Simulation summary

EuCd2P2 (P-3m1) by LAK → net magnetic moment μ 1.40 μB/atom; vs experiment: saturation moment per atom 1.38 μB (trigonal CaAl2Si2-type, 1.8 K, magnetometry)